LDA run on WMoSi4 (C2/m) finished: lattice parameter a = 8.406 Å, lattice constant b = 3.182 Å, lattice parameter c = 6.364 Å, calculated density = 8.266 g/cm³, average nearest-neighbor distance ⟨dNN⟩ = 2.577 Å, lattice angle β of the conventional cell = 112.2 °
GGA-PBEsol run on monoclinic InGaO3 (No. 8), (010) in-plane biaxial strain of -2.4% finished: lattice parameter a = 12.24 Å, lattice constant b = 3.280 Å, lattice parameter c = 5.880 Å, calculated density = 6.627 g/cm³, average nearest-neighbor distance ⟨dNN⟩ = 1.927 Å, distance from indium to the closest atom in its first coordination shell = 1.996 Å
GGA-PBEsol run on hexagonal Ge3Si3N8 (No. 174), (0001) in-plane biaxial strain of +1.5% finished: lattice parameter a = 7.951 Å, lattice parameter c = 2.976 Å, calculated density = 4.221 g/cm³, average nearest-neighbor distance ⟨dNN⟩ = 1.778 Å, distance from silicon to the closest atom in its first coordination shell = 1.753 Å, longest Si–neighbour distance in the first coordination sphere = 1.762 Å
GGA-PBEsol run on monoclinic SnSiO4 (No. 4), at 5 GPa finished: lattice parameter a = 4.043 Å, lattice constant b = 4.054 Å, lattice parameter c = 8.563 Å, calculated density = 4.989 g/cm³, average nearest-neighbor distance ⟨dNN⟩ = 1.779 Å, distance from silicon to the closest atom in its first coordination shell = 1.642 Å
GGA-PBEsol run on L12 TiCo3 finished: lattice parameter a = 3.543 Å, calculated density = 8.391 g/cm³, average nearest-neighbor distance ⟨dNN⟩ = 2.505 Å, distance from titanium to the closest atom in its first coordination shell = 2.505 Å, longest Ti–neighbour distance in the first coordination sphere = 2.505 Å [experimental value: a = 3.571 Å (diffraction)]
GGA-PBE run on WMoO6, sheet finished: lattice parameter a = 3.724 Å, lattice constant b = 3.852 Å, average nearest-neighbor distance ⟨dNN⟩ = 1.786 Å, distance between the outermost atomic planes = 6.439 Å, distance from oxygen to the closest atom in its first coordination shell = 1.679 Å, longest O–neighbour distance in the first coordination sphere = 2.042 Å
GGA-PBEsol run on FeTaO4 (F222) finished: lattice parameter a = 5.434 Å, lattice constant b = 5.435 Å, lattice parameter c = 9.914 Å, calculated density = 6.823 g/cm³, average nearest-neighbor distance ⟨dNN⟩ = 1.968 Å, distance from iron to the closest atom in its first coordination shell = 1.979 Å
GGA-PBE run on Hg5STe4 (I4/mmm), at 1.5 GPa finished: lattice parameter a = 4.238 Å, lattice parameter c = 30.14 Å, calculated density = 9.480 g/cm³, average nearest-neighbor distance ⟨dNN⟩ = 2.876 Å, mean distance between the mercury site and the 6 closest atoms = 3.005 Å
GGA-PBEsol run on alpha-GeTe (R3m), +1% biaxial strain in the (0001) plane finished: lattice parameter a = 4.197 Å, lattice parameter c = 10.33 Å, calculated density = 6.328 g/cm³, average nearest-neighbor distance ⟨dNN⟩ = 2.846 Å, distance from tellurium to the closest atom in its first coordination shell = 2.846 Å, longest Te–neighbour distance in the first coordination sphere = 3.111 Å [experimental value: unstrained GeTe (R3m): a = 4.16, c = 10.677 Å (powder XRD); unstrained GeTe (rhombohedral, low-temperature, R3m): density = 6.2 g/cm³ (experimental density)]
GGA-PBE run on monoclinic ScInGa2N4 (No. 6), under uniaxial strain of +3% in the [100] direction finished: lattice parameter a = 5.534 Å, lattice constant b = 3.352 Å, lattice parameter c = 5.881 Å, calculated density = 5.408 g/cm³, average nearest-neighbor distance ⟨dNN⟩ = 2.016 Å, distance from gallium to the closest atom in its first coordination shell = 1.959 Å
GGA-PBEsol run on rutile-type CuF2 (No. 136) finished: lattice parameter a = 4.662 Å, lattice parameter c = 3.091 Å, calculated density = 5.020 g/cm³, average nearest-neighbor distance ⟨dNN⟩ = 2.009 Å, distance from fluorine to the closest atom in its first coordination shell = 2.009 Å, longest F–neighbour distance in the first coordination sphere = 2.012 Å [experimental value: CuF2 (P21/c): density = 4.85 g/cm³]
rev-vdW-DF2 run on monoclinic W2Mo2Se7Te (No. 6), (100) in-plane biaxial strain of -1.5% finished: lattice parameter a = 6.950 Å, lattice constant b = 3.284 Å, lattice parameter c = 11.37 Å, calculated density = 8.237 g/cm³, average nearest-neighbor distance ⟨dNN⟩ = 2.547 Å, distance from tellurium to the closest atom in its first coordination shell = 2.706 Å
GGA-PBEsol run on tetragonal Nb3V2N5 (No. 139), (001) in-plane biaxial strain of -1% finished: lattice parameter a = 2.997 Å, lattice parameter c = 21.51 Å, calculated density = 7.748 g/cm³, average nearest-neighbor distance ⟨dNN⟩ = 2.096 Å, distance from niobium to the closest atom in its first coordination shell = 2.119 Å, longest Nb–neighbour distance in the first coordination sphere = 2.265 Å
GGA-PBEsol run on rhombohedral LaAgO2 (No. 166) finished: lattice parameter a = 3.796 Å, lattice parameter c = 18.19 Å, calculated density = 6.120 g/cm³, average nearest-neighbor distance ⟨dNN⟩ = 2.115 Å, distance from oxygen to the closest atom in its first coordination shell = 2.015 Å, longest O–neighbour distance in the first coordination sphere = 2.015 Å
GGA-PBEsol run on orthorhombic SnGeO4 (No. 31) finished: lattice parameter a = 3.066 Å, lattice constant b = 9.233 Å, lattice parameter c = 4.575 Å, calculated density = 6.548 g/cm³, average nearest-neighbor distance ⟨dNN⟩ = 1.941 Å
GGA-PBE run on laurite (RuS2), under uniaxial strain of -1.5% in the [111] direction finished: lattice parameter a = 5.633 Å, calculated density = 6.140 g/cm³, average nearest-neighbor distance ⟨dNN⟩ = 2.254 Å, distance from ruthenium to the closest atom in its first coordination shell = 2.348 Å, longest Ru–neighbour distance in the first coordination sphere = 2.370 Å, avg. transverse strain εT = 0.412 % [experimental value: unstrained RuS2 (laurite, Pa-3): a = 5.57 Å (artificial crystals, X-ray diffraction); unstrained RuS2 (pyrite, Pa-3): density = 6.248 g/cm³ (298 K, X-ray diffraction)]
GGA-PBE run on Ni2H (R-3m), no spin finished: lattice parameter a = 2.561 Å, lattice parameter c = 12.56 Å, calculated density = 8.267 g/cm³, average nearest-neighbor distance ⟨dNN⟩ = 1.831 Å
GGA-PBE run on orthorhombic Pt10In2CS (No. 47), at 1.5 GPa finished: lattice parameter a = 4.126 Å, lattice constant b = 7.039 Å, lattice parameter c = 7.542 Å, calculated density = 16.86 g/cm³, average nearest-neighbor distance ⟨dNN⟩ = 2.491 Å, distance from indium to the closest atom in its first coordination shell = 2.777 Å
r²SCAN run on orthorhombic Ta2Nb3C5 (No. 71), under uniaxial strain of -0.75% in the [100] direction finished: lattice parameter a = 3.138 Å, lattice constant b = 4.484 Å, lattice parameter c = 15.86 Å, calculated density = 10.42 g/cm³, average nearest-neighbor distance ⟨dNN⟩ = 2.227 Å, distance from tantalum to the closest atom in its first coordination shell = 2.216 Å
GGA-PBEsol run on antifluorite K2O (No. 225), under uniaxial strain of -0.8% in the [111] direction finished: lattice parameter a = 6.343 Å, calculated density = 2.452 g/cm³, average nearest-neighbor distance ⟨dNN⟩ = 2.729 Å, distance from oxygen to the closest atom in its first coordination shell = 2.729 Å, longest O–neighbour distance in the first coordination sphere = 2.753 Å, avg. transverse strain εT = 0.297 % [experimental value: unstrained K2O (CaF2 type, Fm-3m): density = 2.32 g/cm³; unstrained K2O (fluorite, Fm-3m): a = 6.44 Å (X-ray diffraction)]
GGA-PBEsol run on orthorhombic Pb2SbNbO6 (No. 38) finished: lattice parameter a = 8.073 Å, lattice constant b = 6.175 Å, lattice parameter c = 6.221 Å, calculated density = 7.765 g/cm³, average nearest-neighbor distance ⟨dNN⟩ = 2.065 Å
LDA run on tetragonal Zr2Ni (No. 140), (001) in-plane biaxial strain of -1.2% finished: lattice parameter a = 6.291 Å, lattice parameter c = 5.159 Å, calculated density = 7.844 g/cm³, average nearest-neighbor distance ⟨dNN⟩ = 2.650 Å, distance from zirconium to the closest atom in its first coordination shell = 2.685 Å, longest Zr–neighbour distance in the first coordination sphere = 3.330 Å [experimental value: unstrained Zr2Ni (I4/mcm): density = 7.234 g/cm³ (single crystal, 293 K); unstrained Zr2Ni (CuAl2 type, I4/mcm): a = 6.47, c = 5.24 Å (X-ray diffraction)]
GGA-PBEsol run on Fe2NiB (I-4), +0.5% biaxial strain in the (001) plane finished: lattice parameter a = 8.444 Å, lattice parameter c = 4.131 Å, calculated density = 8.172 g/cm³, average nearest-neighbor distance ⟨dNN⟩ = 2.099 Å, distance from nickel to the closest atom in its first coordination shell = 2.070 Å, longest Ni–neighbour distance in the first coordination sphere = 2.652 Å
GGA-PBEsol run on orthorhombic HfZr3CN3 (No. 38) finished: lattice parameter a = 3.227 Å, lattice constant b = 6.473 Å, lattice parameter c = 9.136 Å, calculated density = 8.809 g/cm³, average nearest-neighbor distance ⟨dNN⟩ = 2.266 Å
GGA-PBEsol run on hexagonal LaCu2 (No. 191), (11-20) in-plane biaxial strain of -0.5% finished: lattice parameter a = 4.268 Å, lattice parameter c = 3.723 Å, calculated density = 7.480 g/cm³, average nearest-neighbor distance ⟨dNN⟩ = 2.670 Å, distance from lanthanum to the closest atom in its first coordination shell = 3.081 Å, longest La–neighbour distance in the first coordination sphere = 3.100 Å [experimental value: unstrained LaCu2 (P6/mmm): a = 4.346, c = 3.82 Å (300 K, powder X-ray diffraction)]
r²SCAN run on orthorhombic Sn2Si3CGe4 (No. 44), (001) in-plane biaxial strain of -1% finished: lattice parameter a = 3.840 Å, lattice constant b = 3.898 Å, lattice parameter c = 28.22 Å, calculated density = 4.907 g/cm³, average nearest-neighbor distance ⟨dNN⟩ = 2.350 Å, distance from carbon to the closest atom in its first coordination shell = 2.115 Å
LDA run on RuAgO3 (Fd-3m) finished: lattice parameter a = 9.888 Å, calculated density = 7.062 g/cm³, average nearest-neighbor distance ⟨dNN⟩ = 2.012 Å
GGA-PBE run on trigonal In5AlN6 (No. 156) finished: lattice parameter a = 3.497 Å, lattice parameter c = 17.08 Å, calculated density = 6.288 g/cm³, average nearest-neighbor distance ⟨dNN⟩ = 2.104 Å, distance from aluminum to the closest atom in its first coordination shell = 1.883 Å, longest Al–neighbour distance in the first coordination sphere = 2.081 Å
GGA-PBE run on SnSi4C (Cm) finished: lattice parameter a = 10.32 Å, lattice constant b = 3.716 Å, lattice parameter c = 12.52 Å, calculated density = 3.363 g/cm³, average nearest-neighbor distance ⟨dNN⟩ = 2.144 Å, lattice angle β of the conventional cell = 90.55 °
rev-vdW-DF2 run on hexagonal NbMoSe4 (No. 187), at 6 GPa finished: lattice parameter a = 3.308 Å, lattice parameter c = 12.19 Å, calculated density = 7.257 g/cm³, average nearest-neighbor distance ⟨dNN⟩ = 2.547 Å, mean distance between the niobium site and the 6 closest atoms = 2.566 Å
GGA-PBEsol run on monoclinic HfWO5 (No. 6), (100) in-plane biaxial strain of +3% finished: lattice parameter a = 3.846 Å, lattice constant b = 3.906 Å, lattice parameter c = 6.743 Å, calculated density = 7.409 g/cm³, average nearest-neighbor distance ⟨dNN⟩ = 1.914 Å, distance from tungsten to the closest atom in its first coordination shell = 1.790 Å
LDA run on baddeleyite (ZrO2), (010) in-plane biaxial strain of -1.5% finished: lattice parameter a = 4.986 Å, lattice constant b = 5.215 Å, lattice parameter c = 5.147 Å, calculated density = 6.200 g/cm³, average nearest-neighbor distance ⟨dNN⟩ = 2.047 Å, distance from zirconium to the closest atom in its first coordination shell = 2.016 Å [experimental value: ZrO2 (P21/c): a = 5.151, b = 5.212, c = 5.317 Å (high-resolution neutron powder diffraction, on the paper's own axes); unstrained ZrO2 (α, P21/c): density = 5.68 g/cm³]